First-principles data

formula & symmetry & system & experiment & functional & computed band gap E$_{g}$ [eV] \\
\hline
ordered InTe$_{0.5}$Se$_{0.5}$ & - & nanosheet & - & DFT (PBEsol) & 1.13 \\
CsCl-type cesium auride & - & at p = 4 GPa & CsAu (Pm-3m) at ambient pressure: optical gap 2.6 eV (optical absorption) & HSE06@PBE & 0.85 \\
cuprite cuprous oxide & - & uniaxially strained by +1.5% along [001], zero transverse strain & unstrained Cu2O (cuprite, simple cubic, Pn-3m): band gap 2.12 eV (300 K, time-resolved two-photon photoemission) & PBE+D3(BJ) & 0.49 \\
GaS & R-3m & - & GaS (3-layer polytype, R-3m): band gap 2.55 eV (film, room-temperature photoluminescence) & DFT-LDA & 1.37 \\